| compound | space group | measured | functional | result |
|---|---|---|---|---|
| ScNi5Ge2 | Immm | - | r2SCAN meta-GGA | hyperbolic window width 0.00 eV; mean interband ε″ (800–2500 nm) 48 |
| AuLa$_2$Sb$_4$ | P$\bar{4}$m2 | - | r2SCAN+rVV10 | 5s-projected electron count per Sb site in the occupied bands 1.6; mean energy of the filled antimony 5s states measured from the Fermi level -9.00 eV; 5p-projected electron count per Sb site in the occupied bands 3.5; mean energy of the filled antimony 5p states measured from the Fermi level -2.28 eV |
| WVNb$_2$ | Fm$\bar{3}$m | - | r2SCAN meta-GGA | real part of the dielectric constant at a wavelength of 633 nm 1.0; imaginary part of the dielectric function at 633 nm 24 |
| ordered SrTe$_{0.5}$Se$_{0.5}$ | R3m | - | r2SCAN+rVV10 | shear modulus of elasticity 23.6 GPa; elastic modulus (E) 59.2 GPa; Poisson's ratio 0.25; ρ 4.68 g/cm^3; K 40.1 GPa; universal anisotropy index A^U 0.18 |
| ZrSbS4 | C2/m | - | r2SCAN+rVV10 | ε$_2$^inter(0.5 eV) 0.00; ε$_2$^inter(0.75 eV) 0.16; ε$_2$^inter(1 eV) 0.32; ε$_2$^inter(1.25 eV) 0.89; ε$_2$^inter(1.5 eV) 2.1; ε$_2$^inter(2 eV) 6.2 |
| Y$_4$BaSi$_5$O$_{17}$ | P2$_1$/m | - | r2SCAN meta-GGA | effective mass of electrons 0.51 m_e |
| Sr3Ac2UP6 | C2/m | - | r2SCAN+rVV10 shifted to the HSE06 gap | refractive index n for 589 nm light polarised at 35° to the c axis 3.20; n (E ∥ b, λ = 589 nm) 3.52; refractive index for 589 nm light polarised at an angle of 16° to the a-axis 3.81 |
| Ni3PtGa3Al | R3 | - | r2SCAN meta-GGA | maximum ρλ over the transport axes 22.9 ×10⁻¹⁶ Ω m² |
| Ta$_3$MnTe$_8$ | R3m | - | r2SCAN+rVV10 | 3d-projected electron count per Mn site in the occupied bands 5.6; mean energy of the filled manganese 3d states measured from the Fermi level -2.87 eV; 5d-projected electron count per Ta site in the occupied bands 4.0; mean energy of the filled tantalum 5d states measured from the Fermi level -2.41 eV; 5s-projected electron count per Te site in the occupied bands 1.8; mean energy of the filled tellurium 5s states measured from the Fermi level -11.30 eV |
| Ba6Au2NS | P21/c | - | r2SCAN+rVV10 | Bader volume averaged over Ba sites 32.4 Å³; Bader volume averaged over Au sites 49.4 Å³; Bader volume averaged over N sites 20.3 Å³; Bader volume averaged over S sites 33.9 Å³ |
| C14H14Cl4O | P-1 | - | r2SCAN+rVV10 | Bader volume averaged over C sites 7.1 Å³; Bader volume averaged over H sites 6.2 Å³; Bader volume averaged over O sites 19.3 Å³; Bader volume averaged over Cl sites 28.3 Å³ |
| Na3ErCl6 | P21/c | volume 25.21 Å³/atom (diffraction) | r2SCAN+rVV10 | V/N 24.0 Å3/atom |
| ordered Ba$_{0.5}$Ca$_{0.5}$SeO$_4$ | R$\bar{3}$ | - | HSE06 hybrid DFT | calculated direct band gap 6.09 eV; calculated fundamental gap including spin–orbit effects 6.08 eV |
| V$_2$Cr$_2$InTe$_8$ | Imm2 | - | r2SCAN+rVV10 | In 5s projected DOS at the Fermi level (states/eV per In atom) 0.017; In 5p projected DOS at the Fermi level (states/eV per In atom) 0.034; Cr 3d projected DOS at the Fermi level (states/eV per Cr atom) 0.091; V 3d projected DOS at the Fermi level (states/eV per V atom) 0.59; Te 5s projected DOS at the Fermi level (states/eV per Te atom) 0.008; Te 5p projected DOS at the Fermi level (states/eV per Te atom) 0.099 |
| In$_5$Ti$_2$Zr$_5$ | C2/m | - | r2SCAN meta-GGA | NN Ti–In separation 2.94 Å; NN Zr–Ti separation 2.95 Å; shortest In–In distance 2.97 Å; NN Zr–In separation 3.01 Å |
| ZrHg$_3$S$_2$F$_6$ | P$\bar{3}$m1 | - | r2SCAN meta-GGA | effective mass of electrons 0.77 m_e |
| KGaS2 | C2/c | - | HSE06 hybrid DFT | calculated band gap E$_g$ 3.83 eV |
| Ba$_6$Ge$_2$Bi | Immm | - | r2SCAN meta-GGA | spontaneous magnetization 0.024 T; spin polarisation at the Fermi level -54 % |
| alpha-cesium lead iodide | - | - | r2SCAN+rVV10 | E(VB) − E(VB−1) 0.99 eV |
| CoFe$_3$ | P4/nmm | - | r2SCAN meta-GGA | shortest Co–Co distance 2.44 Å; NN Fe–Co separation 2.45 Å; shortest Fe–Fe distance 2.47 Å |
| CoCuK$_2$F$_6$ | P4/mmm | - | r2SCAN+U | ε$_2$^inter(3 eV) 0.29; ε$_2$^inter(5 eV) 0.19 |
| PtRh$_5$Ta$_2$ | Pbam | - | r2SCAN meta-GGA | L* 82; colour parameter a* 0.00; CIELAB b* 1; CIE 1976 a,b chroma 1 |
| Ag$_3$YSe$_3$ | P$\bar{3}$1m | - | r2SCAN meta-GGA | E(VB) − E(VB−1) 0.00 eV |
| K$_2$SiO$_2$N$_2$H$_4$ | P2$_1$/c | - | r2SCAN meta-GGA | band gap pressure coefficient 181 meV/GPa; calculated hydrostatic deformation potential of the gap (dE_g/dlnV) -5.40 eV; calculated direct-gap volume deformation potential a$_V$ -5.08 eV; K 29.8 GPa |
| C$_{38}$H$_{20}$F$_{12}$N$_4$O$_4$Pd$_2$ | P$\bar{1}$ | - | r2SCAN+rVV10 | V/N 10.5 Å3/atom |
| ZnGdKTe$_3$ | Cmcm | - | r2SCAN+rVV10 shifted to the HSE06 gap | index of refraction along a at a wavelength of 589 nm 3.07; n (E ∥ b, λ = 589 nm) 2.76; refractive index at 589 nm for light polarized along c 2.99 |
| Ir$_2$Ni$_5$V$_2$ | P$\bar{1}$ | - | r2SCAN meta-GGA | unscreened intraband plasma energy 2.90 eV; minimum principal-axis bare plasma energy ħω_p,min 2.49 eV; lowest plasmon frequency 23.24 eV; −ε$_1$/ε$_2$ at 633 nm 0.02; solar absorptivity of the opaque material 32 %; T$_{lum}$ (film thickness 10 nm) 9 % |
| TiPd3Sn | Cmcm | - | r2SCAN meta-GGA | g(E$_F$) 0.40 per eV per atom |
| Ti$_{11}$Fe$_5$Ca$_{16}$O$_{47}$ | P1 | - | r2SCAN+U | ΔH$_f$ -3.08 eV atom⁻¹ |
| cubic BaF2 | Fm-3m | band gap 10.59 eV | r2SCAN meta-GGA | E$_g$ (r2SCAN, no SOC) 7.41 eV |
| Nb$_4$Hf$_2$C$_3$As$_3$ | C2/c | - | r2SCAN meta-GGA | NN Nb–C separation 2.25 Å; NN Hf–C separation 2.28 Å; NN Hf–As separation 2.68 Å |
| NpY$_2$Rb$_2$O$_6$ | C2/m | - | r2SCAN shifted to the HSE06 gap | n(589 nm, E ⊥ ab) 1.71; refractive index for 589 nm light polarised at an angle of 4° to the a-axis 1.82; refractive index for 589 nm light polarised at an angle of 3° to the b-axis 1.82 |